## cubic RbCdF3, sheared by +1.5% between the [001] and [110] axes
PBEsol results
static relative permittivity: 17.7

## Ga5InP6 (space group No. 156)
PBEsol results
electron band mass: 0.16 m_e

## pseudobrookite MgTi2O5
LDA+U results
remark: doubtful
electron band mass: 2.22 m_e

## Hf2GaAl (space group Cmmm), -1% biaxial strain in the (010) plane
PBE results
atomic volume: 18.4 Å^3/atom

## ordered Sn0.5Ge2.5N4 (space group No. 166), under uniaxial strain of -1% in the [1-100] direction
PBE results
computed E_gap: 1.05 eV

## CaSrCuO3 (space group Imm2)
SevenNet-l3i5 (machine-learned potential) results
formation energy per atom: -2.12 eV per atom

## ordered HgS0.5Te0.5 (space group No. 156), (0001) biaxial strain, ε = +2%
Stillinger-Weber (force field) results
atomic volume: 29.6 Å^3/atom

## ordered CdS0.5Se0.5, nanosheet
HSE03 results
computed E_gap: 0.90 eV

## Cu2CeYSe4 (space group No. 12)
PBEsol results
mass per unit volume: 6.014 g/cm^3
average distance from each atom to its closest neighbor: 2.488 Å
lattice parameter along the a axis: 13.01 Å
lattice parameter b: 4.038 Å
lattice parameter c: 7.127 Å
β (conventional cell): 97.75 °

## K2CuGaCl6 (space group No. 225), under 3 GPa
PET-OMat-S (machine-learned potential) results
atomic volume: 22.5 Å^3/atom

## KCr3O8 (space group No. 12), spin-paired calculation
PBE results
energy relative to the FM-initialized state: 267.4 meV per Cr atom

## L12 Ag3Au (space group No. 221)
PBEsol results
min. optical phonon freq. at Γ (imag. as negative): 109.3 cm^-1

## Cs2SnGeBr6 (space group No. 83), (100) biaxial strain, ε = +0.8%
PBEsol results
remark: doubtful: the gap is so narrow that the bands may be inverted
hole effective mass (harmonic mean over directions): 0.036 m_e

## TaMoC2 (space group No. 166), under 6 GPa
PBE results
density of states N(E) averaged over approximately E_F ± 0.2 eV: 0.437 states/eV per atom
average v_F: 5.759 10⁵ m/s

## CaF2 (space group Fm-3m)
PBEsol results
atomic volume: 13.3 Å^3/atom
lab value: volume 13.58 Å³/atom (diffraction)

## Li4In3FeO8 (space group No. 12)
PBE+U results
formation energy per atom: -2.02 eV per atom

## EuIn2Si2 (space group P4mm), on the lattice of CaIn2Si2
PBEsol results
average distance from each atom to its closest neighbor: 2.789 Å
mean distance d_avg of the 9 nearest atoms from the Eu site: 3.235 Å

## HfZr3O8 (space group C222)
SevenNet-l3i5 (machine-learned potential) results
formation energy per atom: -3.39 eV per atom

## ordered Sn0.5Ge0.5 (space group No. 194)
r2SCAN results
atomic volume: 24.1 Å^3/atom

## GeBiSbSe4 (space group Cm)
rev-vdW-DF2 results
atomic volume: 26.7 Å^3/atom

## Mg2SnSiN4 (space group No. 82), (001) biaxial strain, ε = -2%
PET-OMAD-S (machine-learned potential) results
energy difference ΔE with respect to the unstrained lattice: 4.565 meV per atom
mean biaxial stress (tension positive): -3.183 GPa

## Rb3TaO8 (space group No. 121), under uniaxial strain of -1.2% in the [100] direction
r2SCAN results
energy difference ΔE with respect to the unstrained lattice: 0.582 meV per atom
applied uniaxial stress (σ > 0 for tension): -0.799 GPa

## Ba4Sc2Co2O9 (space group No. 69)
r2SCAN results
highest spin magnetic moment among all atomic sites: 2.420 Bohr magnetons

## C40 TaGe2
PBEsol results
lattice parameter along the a axis: 4.941 Å
lattice parameter c: 6.731 Å
mass per unit volume: 11.42 g/cm^3
average distance from each atom to its closest neighbor: 2.653 Å
lab value: a = 4.95, c = 6.74 Å (hexagonal), density 11.28 g/cm³ (CrSi2 type, pycnometric)

## ordered Si0.5Ge2.5N4 (space group No. 6), (001) plane strained biaxially by +1.6%, remaining dimensions unchanged
HSE06@PBE results
computed E_gap: 3.64 eV

## K4InTaCl12 (space group No. 166)
PET-OMAD-S+D3(BJ) (machine-learned potential) results
atomic volume: 25.7 Å^3/atom

## 8H-SiC, under uniaxial strain of -1% in the [1-100] direction
HSE06@PBE results
computed smallest direct gap: 3.864 eV
lab value: unstrained SiC (3C, F-43m): smallest direct gap 6.0 eV (298 K)

## ordered Ge0.5Si0.5O2 (space group No. 4), (100) biaxial strain, ε = -1.2%
PBE results
remark: doubtful
hole effective mass (harmonic mean over directions): 2.769 m_e

## Pb8C7Ge (space group No. 156)
LDA results
atomic volume: 19.8 Å^3/atom

## Cs2Pb2Cl3I3 (space group No. 25)
PBE results
hole effective mass (harmonic mean over directions): 0.269 m_e

## TaVCSi (space group No. 160), under 10 GPa
PET-OMat-S (machine-learned potential) results
atomic volume: 12.3 Å^3/atom

## BaVF5 (space group No. 51)
r2SCAN results
highest spin magnetic moment among all atomic sites: 1.870 Bohr magnetons